Simulation summary

DFT-PBE run on HfZrN₂(110) slab [P4/mmm, No. 123], film thickness 6.8 Å finished: mean nearest-neighbour distance = 2.219 Å, slab thickness between the outermost nuclei = 4.804 Å, shortest nearest-neighbor distance = 2.139 Å
EAM (force field) run on Ti₂TaMo₃ [Cmmm, No. 65] finished: cell volume per atom = 17 A^3/atom
rev-vdW-DF2 run on Si₃H [P3̄m1, No. 164], nanosheet, 2 monolayers finished: computed lowest direct band-gap energy E_dir = 1.379 eV
DFT (LDA) run on Bi₃SbO₄Br₄ [I4mm, No. 107] finished: direction-averaged hole mass mh (harmonic mean) = 2.857 m₀, mixing energy relative to BiOBr and SbOBr in the P4/nmm structure = -4.066 meV atom⁻¹
PBE+D3(BJ) run on HfPtSSe3 [Pm], sheet, 2 layers finished: mean nearest-neighbour distance = 2.497 Å, geometric thickness (center to center of the outermost atoms) = 9.095 Å, mean interlayer distance = 5.806 Å
DFT (LDA) run on beta-gallium(II) sulfide [P6₃/mmc, No. 194], nanosheet, 2 monolayers finished: VBM depth below vacuum = 6.2 eV [expt.: GaS (P63/mmc): ionisation energy 6.5 eV (ultraviolet photoemission in ultrahigh vacuum)]
MACE-MPA-0 (machine-learned potential) run on LuAl₃(0001) slab [P6₃/mmc, No. 194], film thickness 9.2 Å finished: E_surf = 1.1 J/m²
DFT-PBEsol run on Zr4Al2CN [P-3m1], Ti substituting for Zr (next to 3 N), 1 in 16 finished: lattice parameter along the a axis = 3.250 Å, c = 14.30 Å, mean dopant-site bond length (CN = 3) = 2.127 Å, change in average atomic volume = -1.182 %
DFT-PBEsol run on hcp copper(101̄0) slab, film thickness 8.7 Å finished: E_surf = 1.7 J/m² [expt.: Cu (Fm-3m): mean surface energy 1.65 J/m² (solid-vapour)]
rev-vdW-DF2 run on Ga₂BAs₃ [P3m1, No. 156], neutral native B interstitial (Bᵢ), 24-atom supercell (remark: doubtful) finished: cell spin magnetic moment = 0.001 Bohr magnetons, highest spin moment of any atom = 0.000 Bohr magnetons
DFT-PBE run on Ga₂Ge₂O₇(001) slab [C2/c, No. 15], film thickness 9.3 Å finished: E_surf = 0.8 J/m²
PBEsol+D3 run on 6H-cadmium iodide [P3m1, No. 156], nanosheet, 3 monolayers finished: electron affinity = 4.0 eV